First-principles data

1. Rh2Zr2O7 (Fd-3m): r2SCAN meta-GGA volume 10.9 Å³/atom
2. Sb$_3$Se$_4$ (C2/m): r2SCAN+rVV10 volume 27.6 Å³/atom
3. HgZn10Tl (I41/amd): r2SCAN meta-GGA volume 16.8 Å³/atom
4. Cs$_3$NaAg$_2$Si$_3$Te$_9$ (P2$_1$3): r2SCAN+rVV10 volume 38.6 Å³/atom
5. strontium calcium hydride Sr$_2$CaH$_6$ (P-3m1): HSE06+D3 volume 14.8 Å³/atom
6. Ni2In-type cesium platinide (P6$_3$/mmc): optB86b-vdW volume 44.4 Å³/atom
7. Y2Zn15Al2 (R-3m): r2SCAN meta-GGA volume 15.6 Å³/atom
8. vanadium(V) oxide (P4$_2$/mbc): r2SCAN+U volume 14.7 Å³/atom; vs experimental value: V2O5 (Pmmn): volume 12.91 Å³/atom (diffraction)
9. ordered Ga$_{0.5}$Al$_{0.5}$I$_2$ (Pnna): r2SCAN meta-GGA volume 42.0 Å³/atom
10. lithium copper antimonide Li$_2$CuSb (F-43m): DFT (PBEsol) volume 15.2 Å³/atom
11. Zr$_3$Nb$_2$Si$_3$O (P6$_3$/mcm): r2SCAN meta-GGA volume 15.7 Å³/atom
12. calcium indium sulfide Ca$_2$InS$_3$ (P-3m1): r2SCAN+rVV10 volume 22.9 Å³/atom
13. CsMg6Al5Te14 (P1): r2SCANh volume 34.2 Å³/atom
14. Ag$_2$SiTe$_3$ (Cc): r2SCAN+rVV10 volume 28.2 Å³/atom
15. BeB$_2$S$_4$ (Pc): r2SCAN meta-GGA volume 14.2 Å³/atom
16. Ge2TeS (R3m): r2SCAN+rVV10 volume 23.8 Å³/atom
17. dimolybdenum boride (I4/m): r2SCAN meta-GGA volume 12.2 Å³/atom; vs experimental value: Mo2B (I4/mcm): volume 12.15 Å³/atom (diffraction)
18. cadmium iodate (P2$_1$/c): r2SCAN+rVV10 volume 14.5 Å³/atom; vs experimental value: Cd(IO3)2 (P212121): volume 15.86 Å³/atom (diffraction)
19. TiV2O7 (C2): r2SCAN+U volume 12.0 Å³/atom
20. ilmenite-type lithium tantalate: r2SCAN meta-GGA volume 11.2 Å³/atom; vs experimental value: LiTaO3 (R3c): volume 10.56 Å³/atom (diffraction)
21. Ga$_3$OCl$_4$ (P-1): r2SCAN+rVV10 volume 23.6 Å³/atom
22. Ti2NiAl4Si (Pmmm): DFT (PBEsol) volume 14.2 Å³/atom
23. HfSb2O4S (P4/mmm): r2SCAN+rVV10 volume 13.8 Å³/atom
24. Ni$_2$(PO$_4$)F (C2/c): r2SCAN+U volume 10.8 Å³/atom